Calculated properties

1. rhombohedral Ni3TeO6 in #146: PBEsol site-resolved spin magnetic moment of Ni 1.45 μ_B; vs lab value: ordered moment 1.93 μB (for Ni, taken as equal on the three Ni sites, at 1.5 K, by neutron diffraction, on a powder)
2. orthorhombic K4Nb6O17 in #33: HSEsol formation energy -2.7 eV/atom
3. AlB2-type VB2 in #191: SCAN isotropic modulus of rigidity 257 GPa, effective isotropic Young modulus Y 601 GPa, isotropic Poisson's ratio 0.169, elastic stiffness constant C11 733 GPa, elastic stiffness constant C12 126 GPa, elastic stiffness constant C13 130 GPa; vs lab value: Young's modulus 510 GPa
4. CdI2-type TiCl2: B3LYP (remark: it relaxed far from the starting structure) calculated smallest valence-to-conduction band separation at the same k-point 3.18 eV